| Crystal | Space group | Case | Functional | Remark | Result | experiment |
|---|---|---|---|---|---|---|
| AlY$_4$N$_5$ | R$\bar{3}$m | - | MACE-MPA-0 (machine-learned potential) | - | lowest optical phonon at the zone centre (negative if imaginary) 74.93 cm⁻¹ | - |
| ordered Cd$_{0.5}$Zn$_{0.5}$CuO$_2$ | Pmm2 | - | MACE-MPA-0 (machine-learned potential) | - | volume 11 Å³ per atom | - |
| CrNaSe$_2$ | R$\bar{3}$m | uniaxial [1$\bar{1}$00] strain of -1.5% | MACE-MPA-0 (machine-learned potential) | - | volume 21 Å³ per atom | unstrained CrNaSe2 (R-3m): volume = 20.34 Å³/atom (4 K, diffraction) |
| rock-salt ZnTe | - | - | SevenNet-l3i5 (machine-learned potential) | - | volume 24 Å³ per atom | ZnTe (F-43m): volume = 28.22 Å³/atom (diffraction) |
| AgYCs$_2$F$_6$ | Fm$\bar{3}$m | - | WC | - | mean electron mass 0.50 electron masses | - |
| AgMnF4 | #215 | - | GGA-PBEsol | - | computed band gap 0.0 eV | - |
| LiSbF$_2$Br$_2$ | P4mm | - | PBE+D3(BJ) | doubtful | hole mass (harmonic mean over directions) 0.989 m_e | - |
| PbSnSSe | - | two-dimensional crystal | LAK | doubtful | electron affinity 2.2 eV | - |
| ordered Zr$_{0.5}$Ti$_{0.5}$O$_2$ | P$\bar{4}$m2 | - | GW (G₀W₀@PBE) | - | computed smallest direct gap 3.939 eV | Zr0.5Ti0.5O2 (alloy, Pbcn): band gap = 3.65 eV (diffuse reflectance at room temperature) |
| ZnSnN2 | P3m1 | - | PBE+D3 | - | lowest optical phonon at the zone centre (negative if imaginary) 84.43 cm⁻¹ | - |
| Al$_5$GaTi$_6$ | C2/m | - | DFT-LDA | - | density of states within about 0.4 eV of the Fermi level 0.851 states/eV per atom | - |
| TiAs | P6$_3$/mmc | (0001)-plane biaxial strain: +1% | GGA-PBE | - | strain normal to the (0001) plane -0.893 % | - |
| ordered Hf$_{1.5}$Zr$_{1.5}$N$_2$O$_3$ | Cm | +3% [010] uniaxial strain, lateral dimensions fixed | r2SCAN meta-GGA | - | mean electron mass 1.01 electron masses | - |
| rutile-type VF$_2$ | - | +1% biaxial strain in (001), no Poisson relaxation | PBE+U | - | hole mass (harmonic mean over directions) 3.127 m_e; largest spin moment on one atom 2.796 μB; energy relative to the unstrained cell 1.546 meV/atom; mean in-plane stress, positive in tension 1.828 GPa | - |
| ordered InAl$_{0.5}$Ga$_{0.5}$O$_3$ | R3 | (0001)-plane biaxial strain: -3% | GGA-PBE | - | strain normal to the (0001) plane 2.367 % | - |
| MgGeN$_2$ | R$\bar{3}$m | uniaxial [0001] strain of +0.8% | GGA-PBE | - | energy relative to the unstrained cell 0.727 meV/atom; uniaxial stress, positive in tension 3.216 GPa | - |
| HgTe | P3221 | at 2 GPa | PBE0@PBE | - | computed band gap 1.4 eV | HgTe (zincblende, F-43m) at ambient pressure: band gap = 0.0 eV (298 K, zero-gap, direct) |
| SiO$_2$ | P6$_2$22 | (11$\bar{2}$0)-plane biaxial strain: -2% | GGA-PBE | - | energy relative to the unstrained cell 7.334 meV/atom; mean in-plane stress, positive in tension -3.992 GPa | - |
| MoW$_2$TaS$_8$ | Pmm2 | +6.75% shear, axes [100] and [001] | GGA-PBE | - | density of states within about 0.4 eV of the Fermi level 0.215 states/eV per atom | - |
| AlFe$_6$Zr$_4$Sb | P$\bar{3}$m1 | spins antiparallel between neighbouring (0001) planes | WC | - | net moment 0.0 μB per atom | - |
| TlYGe | Cmcm | - | MACE-MPA-0 (machine-learned potential) | - | shear modulus (Hill average) 17.71 GPa; Young's modulus (Hill average) 48.07 GPa; Poisson's ratio (Hill average) 0.357; longitudinal speed of sound in a polycrystal 3.119 km/s; transverse speed of sound in a polycrystal 1.472 km/s; elastic Debye temperature 169.2 K | - |
| NbTiN$_2$ | Imma | - | MACE-MPA-0 (machine-learned potential) | - | shear modulus (Hill average) 120.5 GPa; Young's modulus (Hill average) 316.6 GPa; Poisson's ratio (Hill average) 0.314; longitudinal speed of sound in a polycrystal 8.052 km/s; transverse speed of sound in a polycrystal 4.194 km/s; elastic Debye temperature 643.6 K | - |
| Sn3GeO8 | C2/m | - | GGA-PBE | - | hole mass (harmonic mean over directions) 1.479 m_e | - |
| W$_2$CrCN$_2$ | Amm2 | - | GGA-PBE | - | computed band gap 0.0 eV | - |